NiTaO4 in I41md / r2SCAN+U / incompressibility: 190 GPa
In27AsP26 in F-43m / r2SCAN+rVV10 / mean atomic volume: 25.6 Å³/atom
BaTl2Sb in P4mm / r2SCAN+rVV10 / magnetic moment per atom: 0.00 Bohr magnetons per atom
SrPd6Ga4 in P-6m2 / r2SCAN+rVV10 / formation energy: -0.74 eV/atom
tongbaite (chrome carbide) / DFT-PBEsol / mean atomic volume: 8.5 Å³/atom; vs measured: volume 9.02 Å³/atom (diffraction)
Sr2IrO4 in I41/acd / DFT-r2SCAN / calculated E_g: 0.00 eV; vs measured: band gap 0.24 eV
aluminum niobate in I41md / DFT-HSE06 / calculated smallest direct gap: 3.66 eV
Sr2LaBiO6 in P21/c / HSE06 (on a learned potential's structures, which DFT didn't relax again where its forces were small, with any size correction from that potential's own relaxations, and in HSE06's lattice) / E_m (Cu_i, lowest-barrier path, HSE06): 0.797 eV
BeRu15C64O64 in C2/m / r2SCAN+rVV10 / mean atomic volume: 15.0 Å³/atom
NaAgGeO3 in P212121 / DFT-r2SCAN / mean atomic volume: 14.4 Å³/atom
CaV4O8 in C2/m / r2SCAN+U / shear modulus: 45 GPa / E: 116 GPa
ScCrC2 in Pnma / DFT-r2SCAN / shear modulus: 117 GPa / E: 292 GPa
CaMg8Be7Te16 in I-4 / HSEsol / calculated E_g: 2.83 eV
ordered Ba0.75Sr0.25TiO3 in I4mm / DFT-r2SCAN / self-trapped electron level depth: 0.53 eV / stabilization energy due to electron self-trapping: 0.01 eV / self-trapping energy E_ST of an electron polaron on a metal or metalloid atom: 0.01 eV
GaSn2Bi in I-42d / DFT-r2SCAN / ρ: 6.33 g/cc / formation energy ΔE_cp relative to the most competing phases: 50 meV atom⁻¹ / cohesive energy E_c: 2.87 eV/atom / N(E_F): 0.09 per eV per atom
Y2NiIr3 in R-3m / DFT-r2SCAN / ρ: 13.16 g/cc / formation energy ΔE_cp relative to the most competing phases: -13 meV atom⁻¹ / cohesive energy E_c: 6.50 eV/atom / N(E_F): 0.65 per eV per atom